Crystal  Symmetry  System  Functional  Remark  Magnetic moment [μB/atom]  measured
rhombohedral CoPd3  R-3m, #166  at 15 GPa  HSE06  -  0.72  CoPd3 (alloy, Fm-3m) at ambient pressure: saturation moment per atom = 0.85 μB (magnetic induction)
tetragonal Ta5Mn4Co  P4/mmm, #123  -  LDA  -  0.08  -
NaMnAsO4  I-4  -  HSE06  -  0.71  -
tetragonal MgFeSn  P4/nmm, #129  spins up-down-up-down  r²SCAN  -  0.00  -
rhombohedral MnFeF6  R-3, #148  on the lattice of MnNiF6  r²SCAN  -  1.12  -
MnGaAl3  Imma  spins alternating (110) planes  PBEsol  -  0.00  -
Fe2Co  I4/mmm  -  r²SCAN  -  2.48  -
hexagonal CrPb2  P6222, #180  -  optB88-vdW+SOC  -  1.43  -
monoclinic Ta4ReS10  Cm, #8  on the lattice of Ta4ReSe10  HSE06  -  0.14  -
tetragonal CeBiTe  P4/nmm, #129  -  r²SCAN  doubtful: the cells may be in different spin or electronic states, so their differences needn't come from the stated change  0.26  -
IrCo2PtSi4  Pmmm  -  PBEsol  -  0.13  -
Ba2Fe2OSe2F2  I4/mmm  -  HSE06  -  0.89  -
TlRhCrO6  P312  -  rSCAN  doubtful: the run may have ended in a false, metastable or unconverged electronic or spin state  0.06  -
OsHBr2Cl4  C2/m  -2% biaxial strain in the (100) plane  LDA  -  0.37  -
tetragonal CrTi2NbN4  I-4m2, #119  -  PBEsol  -  0.30  -
Zn2GeVAs4  I-42m  -  HSE06  not the ground state  0.12  -
Cd3Y4Fe2  P2/m  spins ferromagnetic  AM05  -  0.26  -
tetragonal Ba3SrNi2P2O12  P-4m2, #115  -  PBEsol  -  0.30  -
EuSrTi2O6  I-42m  at 6 GPa  HSE12s  -  0.70  -
tetragonal MnCo2Al5  I4/mmm, #139  -  SOGGA  -  0.23  -
tetragonal W2FeB2  P4/mbm, #127  +1.5% uniaxial strain along [001], other dimensions held  PBEsol  -  0.34  -
monoclinic La2Mn2Al2C  C2/m, #12  spins ferromagnetic  PBEsol  -  0.41  -
MgCo2Ge  P4/mmm  -  mBEEF  -  0.12  -
orthorhombic La3FeAl2O9  Cmmm, #65  -  AM05+U  -  0.33  -